First-principles data

When MgHfTa2O8 (C2) is calculated with HSE06@PBE, the calculated smallest valence-to-conduction band gap at the same k-point is 5.795 eV.

We ran GW (G0W0@PBEsol) on trigonal ScAl₂N₃ (P3m1) and found that its calculated band gap is 4.17 eV.

We ran AM05 on orthorhombic InSb (Immm) and found that its calculated band gap is 0.00 eV. When InSb (sphalerite, F-43m) is measured, the band gap is 0.17 eV (300 K, direct).

We ran mBJ on monoclinic Sr₂InTaN₄ (C2/m) and found that its calculated smallest valence-to-conduction band gap at the same k-point is 1.808 eV.

We ran MACE-MPA-0 (machine-learned potential) on a sheet of ZrSSe and found that its enthalpy of formation is -1.43 eV atom⁻¹.

When trigonal InGaAlP₃ (P3m1) is calculated with PBEsol, the elastic tensor component C13 is 42.14 GPa, the elastic tensor component C33 is 156.8 GPa, the elastic tensor component C44 is 36.94 GPa, the ν_H is 0.272, the Vickers hardness H_V from an empirical formula is 6.353 GPa and the v_L (polycrystal) is 5.907 km s⁻¹.

When rhombohedral Co₃NiSi₈ (R-3m) (uniaxially strained by -2% along [1-100]) is calculated with PET-OMAD-S (machine-learned potential), the cell volume per atom is 12.5 Å³ per atom.

We ran PBEsol on orthorhombic MnCoPdNi (Pmm2) ((001) biaxial strain, ε = +1.5%) and found that its net magnetization is 1.56 μ_B/atom.

We ran PET-MAD-S 1.6 (machine-learned potential) on sylvanite (AuAgTe₄) and found that its cell volume per atom is 29.3 Å³ per atom. As measured, it has a volume of 27.81 Å³/atom (diffraction).

When tetragonal W₃MoO₁₂ (P4mm) ((001) biaxial strain, ε = +0.8%) is calculated with PBE, the calculated band gap is 0.18 eV.

We ran r2SCAN+D3(BJ) on orthorhombic perovskite SrSnO₃ (Pnma) (remark: doubtful: it includes the strain energy of another functional's geometry) and found that its enthalpy of formation is -2.58 eV atom⁻¹.

When trigonal MoTaC₂ (P-3m1) is calculated with PBEsol, the cell volume per atom is 10.9 Å³ per atom.

We ran r²SCAN on trigonal InB₂Sb₃ (P3m1) (P = 1.5 GPa) and found that its crystallographic density D_x is 6.172 g/cm^3, its average distance from each atom to its closest neighbor is 2.367 angstrom and its average nearest-neighbor distance at the 4-coordinate B site is 2.233 angstrom.

When cubic GaN (uniaxially strained by +0.8% along [001]) is calculated with LDA, the E(ε) − E(0) is 0.378 meV atom⁻¹ and the longitudinal stress in uniaxial tension (+) or compression (−) is 1.428 GPa.

When orthorhombic NbMo₃ (Cmmm) is calculated with SevenNet-l3i5 (machine-learned potential) (remark: without LO-TO splitting), the highest-frequency Γ mode without LO–TO splitting is 222 cm⁻¹.

When orthorhombic Pb₂ZrSnO₆ (Pmm2) is calculated with r²SCAN, the harmonic mean of the directional hole effective masses is 0.671 m_0.